DFT results

We ran r²SCAN on the Fe-Ni compound FeNi (space group Pm-3m, no. 221) and found that its average volume per atom is 11.5 Å³/atom. Measurements on FeNi (P4/mmm) find a volume of 11.49 Å³/atom (diffraction).